First-principles data

| Crystal | Symmetry | System | experimental value | Theory | Volume per atom [Å³/atom] |
|---|---|---|---|---|---|
| hexagonal ordered FeSn0.5Si0.5 | P-6m2, #187 | - | - | PBEsol | 15 |
| monoclinic ordered Hf0.25Zr0.5Ti0.25N | C2/m, #12 | +1% [001] uniaxial strain | - | PBEsol | 11 |
| AgS4I | I41/a | - | - | PBEsol | 26 |
| rock-salt SnS | - | - | volume = 24.39 Å³/atom (diffraction) | LDA | 23 |
| tetragonal Rb2AgBiCl6 | P4/mmm, #123 | 4 GPa | - | PBE | 29 |
| trigonal ordered Cd0.5Zn0.5S | P3m1, #156 | - | - | Stillinger-Weber (force field) | 22 |
| orthorhombic Au3In5Sn3Sb | Amm2, #38 | (001) plane strained biaxially by -1.5% | - | PBEsol | 25 |
| rhombohedral In4Al3P3As4 | R3m, #160 | (0001) plane strained biaxially by -1% | - | PBEsol | 24 |